| crystal | space group | method | E_f [eV per atom] | experimental value |
|---|---|---|---|---|
| PtH14C10O4 | P-1 | r2SCAN+rVV10 | -0.3 | formation enthalpy -686.9 kJ/mol (298.15 K, solution reaction calorimetry) |